Calculated properties

* LiCr(PO4)F (P-1): HSE06, on the structure from r²SCAN+rVV10, of the electrons alone, at long wavelengths refractive index in HSE06 1.726, birefringence in HSE06 0.097
* HfCoGa5 (P4/mmm): r2SCAN formation energy -0.34 eV per atom
* Nb3B2 (P4/mbm): r²SCAN+rVV10 bulk modulus 249 GPa
* BaZnTe2O7 (No. 40): r2SCAN volume 14.3 Å³ per atom; vs observed: volume 14.12 Å³/atom (296 K, diffraction)
* Ga3AlSb4 (No. 215): r²SCAN+rVV10 density 5.24 g/cm³, energy above competing phases 2 meV/atom, cohesive energy 3.21 eV/atom
* (0001) Li2Ca2Cu15 surface (No. 166): r2SCAN surface energy 1.29 J/m²
* Ta8Co (No. 139): r²SCAN+rVV10 spin polarisation of the current, negative for the minority spin -14 %, root-mean-square Fermi velocity 4.38 10⁵ m/s, lowest plasma frequency of any direction 4.27 eV, resistivity times mean free path 9.4 10⁻¹⁶ Ω m², resistivity times mean free path, along the best axis 5.9 10⁻¹⁶ Ω m², resistivity times mean free path, along the worst axis 13.5 10⁻¹⁶ Ω m²
* AgGa3As2Se2 (No. 115): AMSET without the carriers' screening of phonons (r²SCAN's bands fitted to HSE06's, with spin-orbit coupling) mobility of electrons at 600 K by AMSET 564 cm²/(V s), Seebeck coefficient with 10¹⁹ electrons per cm³ at 600 K by AMSET -120 μV/K, mobility of electrons at 600 K by AMSET along the second-best axis 618 cm²/(V s), rate at which polar phonons scatter electrons in the pure crystal at 600 K 28.4 per ps, share of polar phonons in the pure crystal's scattering of electrons at 600 K 95 %, ratio of the best axis's peak power factor with electrons at 600 K by AMSET to the worst axis's at that doping 1.3
* (001) 1T'-MoTe2 surface: r²SCAN+rVV10 surface energy 0.18 J/m²
* TiSn7O16 (No. 71): r2SCAN formation energy -2.04 eV per atom
* CaAs2O6 (No. 162): HSE06 computed band gap 5.85 eV
* (0001) HgSb2 surface (No. 164): r²SCAN+D4 surface energy 0.13 J/m²
* PrZrIr (P4/nmm): r2SCAN shear modulus 25 GPa, Young's modulus 69 GPa
* Mg2ZnS3 (Cc): r²SCAN+rVV10 bulk modulus 67 GPa
* CdSbS2Br (No. 12): r²SCAN+rVV10 computed band gap 1.88 eV
* Pb2TmSbO6 (No. 15): r²SCANh (remark: without LO-TO splitting) highest zone-center phonon 762 cm⁻¹